Computed values

Task: estimate the HSEsol result for Sn₂Sb₂Te₅ (Cm, #8).
Answer: calculated band gap 0.00 eV

As measured, NbSe2 (trigonal prismatic polymorph) has a band gap of 0 eV (a metal, no gap).
Task: estimate the DFT (LDA) result for NbSe2 (R-3m).
Answer: calculated band gap 0.00 eV

Task: estimate the HSE06@PBE result for the (100) surface of BaCdPF (P4/nmm) (8.6 Å film).
Answer: calculated band gap 1.82 eV

Task: estimate the PBE0@PBE result for In₂SiGeO₇ (Cm, #8).
Answer: calculated band gap 5.01 eV

Measurements on bulk AlAs (F-43m) find a band gap of 2.16 eV.
Q: What does DFT-r2SCAN give for wurtzite aluminum arsenide (101̄0) (3.5 Å thin film)?
A: The calculated band gap is 2.94 eV.

Q: What does DFT-PBEsol give for InAlNSb (R3m, #160)?
A: The calculated band gap is 0.00 eV.

Q: What does GW (G0W0 from PBE) give for Rb₂Sn₂O₃ (R3̄m, #166)?
A: The calculated band gap is 1.96 eV.

Task: estimate the DFT (LDA) result for a (110)-oriented film of mercury telluride (thickness ≈ 7 Å, Se substituted for the outermost Te).
Answer: calculated band gap 0.48 eV

Q: What does optB88-vdW give for CuPt-ordered GaAlAs₂ (R3m, #160)?
A: The calculated band gap is 0.74 eV.

Q: What does DFT-PBEsol give for Ti₇CrCN₃ (C2, #5)?
A: The calculated band gap is 0.00 eV.

Measurements on Si0.5Ge0.5 (alloy, amorphous) find an optical gap of 1.43 eV (film, hydrogenated a-Si,Ge:H, about 50 at.% Ge, magnetron sputtered, Tauc plot).
Q: What does PBEsol0 give for SiGe (112̄0) (P6̄m2, #187) (hydrogen-terminated film, 5.9 Å thick)?
A: The calculated band gap is 3.27 eV.

Task: estimate the DFT (LDA) result for a two-dimensional (2D) nanosheet of antimony trisulfide.
Answer: calculated band gap 1.03 eV

Q: What does DFT-PBE give for In₃PAsSb (0 1 0) (Imm2, #44) (6.5 Å thin film) (remark: doubtful: the gap is so narrow that the bands may be crossed or inverted)?
A: The calculated band gap is 0.14 eV.

Experiment gives HfO2 (monoclinic, P21/c) a band gap of 5.7 eV.
Task: estimate the HSE03 result for hafnium oxide (Pca2₁, #29).
Answer: calculated band gap 5.77 eV

Q: What does DFT-HSE06 give for Tl₄SeS₃ (Fmm2, #42)?
A: The calculated band gap is 1.13 eV.

Task: estimate the DFT-PBEsol result for V₂WTa₃C₆ (P6̄, #174).
Answer: calculated band gap 0.00 eV